| Compound | Space group | Case | Method | Result | lab value |
|---|---|---|---|---|---|
| Ag3Au3In2 | C2, monoclinic | (001) biaxial strain, ε = +2% | r2SCAN | calculated band gap 0.00 eV | - |
| zircon-type scandium vanadate | - | - | vdW-DF-C09 | calculated smallest direct gap 2.675 eV | optical gap = 3.49 eV (77 K, lowest band of the luminescence excitation spectrum) |
| Li2CdSiTe4 | I-42m, tetragonal | uniaxial strain ε = -2.25% along [001] | PET-OMat-S (machine-learned potential) | volume 30.9 Å³ per atom | - |
| SnSiP2 | I-42d, tetragonal | - | r2SCAN | density of states within about 0.2 eV of the Fermi level 0.115 states/eV per atom | - |